formula, symmetry, case, method, remark, result, experiment
TaVMoRu, P4mm, "Ti substituting for Mo, 1 in 8", r2SCAN, -, a 3.107 Å; c 6.240 Å; average distance from the impurity site to the 14 nearest atoms 2.882 Å; change in cell volume per atom 0.076 %, -
scrutinyite-type SnO2, -, -, HSE06, -, calculated largest energy gap near the Fermi level 3.223 eV; calculated E_LUMO − E_HOMO 3.223 eV, "SnO2 (Pbcn): band gap 3.74 eV (film, optical transmission)"
rhombohedral RuIr3S8, R-3, -, r2SCAN, -, density 8.407 g/cm³; average nearest-neighbor distance 2.343 Å; a 8.039 Å; c 9.890 Å; average nearest-neighbor distance around Ir (CN = 6) 2.358 Å; average nearest-neighbor distance around Ru (CN = 6) 2.342 Å, -
monoclinic CsRbLiSb, P21/m, -, r2SCAN, doubtful: two programs disagree under PBEsol, direction-averaged hole mass mh (harmonic mean) 2.231 m0, -
tetragonal PuRu2Si2, I4/mmm, -, r2SCAN, -, average DOS within approximately ±0.4 eV of the Fermi level 0.788 states/eV per atom; spin polarisation of the electronic states near the Fermi level 39.95 %; largest local spin magnetic moment μ_spin 4.978 μB, -
cubic NbFe2In(1 1 0), Fm-3m, 8.6 Å thick, HISS, -, largest local spin magnetic moment μ_spin 3.286 μB, -
monoclinic Sn3Ge2S5Se5, Cm, -, SevenNet-l3i5+D3(BJ) (machine-learned potential), -, VRH shear modulus G 15.97 GPa; Hill-averaged Young's modulus 40.57 GPa; Poisson's ratio from the Hill-averaged bulk and shear moduli 0.270, -
Tl3BO3, P63/m, "Si substituting for B, 1 in 4", HSE06, doubtful: it includes the strain energy of another functional's geometry, ΔE_sub 1.35 eV, -
β-SeO2, -, "Cu atom occupying a Se lattice site (site 1 of 2), substitution level 1/16", r2SCAN+D3(BJ), doubtful: the cell's symmetry or starting geometry may have kept it from a lower structure, net magnetic moment of the simulation cell (spin only) 3 μB; largest local spin magnetic moment μ_spin 1.064 μB, -
Hf2ZrIn3, -, "(010) film, ~13 Å slab cut parallel to {110} of the tetragonal parent structure, with Ga occupying the outermost In sites", HSE06, -, E_vac − EF 3.77 eV, -
Pt3Au2, C2/m, -, PBEsol, -, a 4.848 Å; cell parameter along the b axis 2.798 Å; c 11.72 Å; density 20.66 g/cm³; average nearest-neighbor distance 2.788 Å; average nearest-neighbor distance around Au (CN = 12) 2.819 Å, -
orthorhombic LuTi2Ir2, Fmmm, -, SevenNet-0 (machine-learned potential), doubtful: it relaxed to a cell whose proportions differ from the given one's by over 8%, atomic volume 18.6 Å³ per atom, -
MnPt2Se6, -, "neutral Se vacancy (next to 1 Mn and 2 Pt) in a sheet, 27-atom cell", HSE06, -, E_vac − E_VBM 5.65 eV, -
monoclinic CsK2NaAu2As2, Pm, -, PBEsol, -, average electron effective mass 0.21 m0, -
monoclinic KIrTe2, C2/m, -, HSE06, -, calculated bandgap energy 1.54 eV, -
orthorhombic ZrSnS3Se, Imm2, "Pb atom occupying a Sn lattice site, substitution level 1/4", LDA, doubtful: it includes the strain energy of another functional's geometry, ΔE_sub 1.05 eV, -
orthorhombic BaZn2Si2O7, Cmcm, -, r2SCAN, -, atomic volume 14.1 Å³ per atom, BaZn2Si2O7 (Cmc21): volume 13.93 Å³/atom (diffraction)
orthorhombic Ir3PtB8, Fmm2, -, PBEsol, -, atomic volume 9.6 Å³ per atom, -
monoclinic Sn3Ge3Se4Te2, Cm, -, LDA, -, VRH shear modulus G 26.84 GPa; Hill-averaged Young's modulus 66.90 GPa; Poisson's ratio from the Hill-averaged bulk and shear moduli 0.246, -
D0c Pt3Al, -, "Sb atom occupying an Al lattice site, substitution level 1/8", r2SCAN+rVV10, -, average DOS within approximately ±0.4 eV of the Fermi level 0.461 states/eV per atom, -
FeAlGe, P42/mmc, -, WC, doubtful: it includes the strain energy of another functional's geometry, formation energy per atom -0.21 eV/atom, -
Ti2NbGe6, -, "(001) film, film thickness ca. 14 Å, {0001} surface in the underlying hexagonal setting, Mo substitution at the outermost Ti positions", HISS, -, calculated bandgap energy 0.00 eV, -
ScZrZn3, -, "(010) film, thickness t ≈ 13 Å (ordered-cell indices), Mg substitution at the outermost Sc sites", GAM, -, E_vac − EF 3.57 eV, -
tetragonal Mg2Zn5CdSe8, P-42m, dopant pair: middle, HSE06, -, calculated largest energy gap near the Fermi level 2.469 eV; calculated E_LUMO − E_HOMO 2.469 eV; pair interaction energy (negative = attractive) -0.041 eV, -